{"compound": "monoclinic Tl4O3", "space_group": "P21/m, No. 11", "method": "DFT-r2SCAN", "calculated band gap [eV]": 1.18}
{"compound": "CuAl5S8", "space_group": "F-43m", "system": "temperature: 300", "method": "Boltzmann equation in r2SCAN", "mean lattice thermal conductivity in r2SCAN at 300 K [W/(m K)]": 7.9, "lattice thermal conductivity in its worst direction at 300 K by the Boltzmann equation in r2SCAN [W/(m K)]": 7.90, "ratio of the best direction's lattice thermal conductivity to the worst's at 300 K by the Boltzmann equation in r2SCAN": 1.00, "mean width of the phonons, as a share of their frequency, at 300 K by the Boltzmann equation in r2SCAN [%]": 1.60, "share of the lattice thermal conductivity that is tunnelling between modes at 300 K by the Boltzmann equation in r2SCAN [%]": 5.49}
{"compound": "hexagonal TaB2", "experiment": "formation enthalpy = -52 kcal/mol (hexagonal)", "method": "DFT-r2SCAN", "energy of formation [eV/atom]": -0.68}
{"compound": "zinc-blende BeSe", "space_group": "F-43m, No. 216", "experiment": "smallest direct gap = 5.5 eV (zincblende, direct gap at zone centre), density = 4.315 g/cm³ (sphalerite)", "method": "DFT-HSE06", "calculated least direct gap [eV]": 5.43, "density [g/cm³]": 4.28}
{"compound": "monoclinic TiV2C3", "space_group": "C2/m, No. 12", "method": "DFT-r2SCAN", "volume [Å³/atom]": 9.3}
{"compound": "rhombohedral Mg2SnTa2O9", "space_group": "R-3c, No. 167", "system": "temperature: 300", "method": "Boltzmann equation in PET-MAD, on a structure that the potential relaxed and DFT didn't", "mean lattice thermal conductivity at 300 K by the Boltzmann equation in a learned potential [W/(m K)]": 6.37, "lattice thermal conductivity in its best direction at 300 K by the Boltzmann equation in a learned potential [W/(m K)]": 6.76, "lattice thermal conductivity in its worst direction at 300 K by the Boltzmann equation in a learned potential [W/(m K)]": 6.18, "ratio of the best direction's lattice thermal conductivity to the worst's at 300 K by the Boltzmann equation in a learned potential": 1.09, "mean lattice thermal conductivity with one isotope of each element at 300 K by the Boltzmann equation in a learned potential [W/(m K)]": 6.42, "mean width of the phonons, as a share of their frequency, at 300 K by the Boltzmann equation in a learned potential [%]": 1.68}
{"compound": "hexagonal Sc2SeS", "space_group": "P63/mmc, No. 194", "method": "DFT-r2SCAN", "bulk modulus [GPa]": 95}
{"compound": "Bi4In8Ga4O21", "space_group": "Cm", "system": "wavelength: 633, thickness: 10", "method": "DFT-PBEsol", "contrast of the reflectance between polarisations at 633 nm [points]": 11, "mean absorption of a small sphere in water from 400 to 700 nm [μm² per μm³]": 12.8, "mean absorption of a small sphere in water from 700 to 1350 nm [μm² per μm³]": 25.2, "mean ε2 of the transitions between bands from 800 to 2500 nm": 1.8}
{"compound": "Na4InGa3Bi2Sb14", "space_group": "Pm", "system": "temperature: 300", "method": "Boltzmann equation in PET-MAD, on a structure that the potential relaxed and DFT didn't", "share of the lattice thermal conductivity that is tunnelling between modes at 300 K by the Boltzmann equation in a learned potential [%]": 16.93, "share of the heat-carrying phonons' scattering that is by four-phonon collisions at 300 K by the Boltzmann equation in a learned potential [%]": 16.4, "free path beyond which half of the heat is carried at 300 K by the Boltzmann equation in a learned potential [nm]": 8.7, "lattice thermal conductivity along a at 300 K by the Boltzmann equation in a learned potential [W/(m K)]": 0.31, "lattice thermal conductivity along b at 300 K by the Boltzmann equation in a learned potential [W/(m K)]": 1.19, "lattice thermal conductivity along c at 300 K by the Boltzmann equation in a learned potential [W/(m K)]": 0.38}
{"compound": "tetragonal Cu4Be3Zn", "space_group": "P4/mmm, No. 123", "method": "r2SCAN, from the Fermi surface", "mean plasma frequency [eV]": 8.86}
{"compound": "rhombohedral TlMg2SbO6", "space_group": "R3, No. 146", "method": "r2SCAN+rVV10", "net moment [μB/atom]": 0.00}
{"compound": "hexagonal TlBiSe2", "space_group": "P63/mmc, No. 194", "experiment": "TlBiSe2 (R-3m): bulk modulus = 35.1 GPa (powder, equation of state under pressure)", "method": "r2SCAN+rVV10", "bulk modulus [GPa]": 43}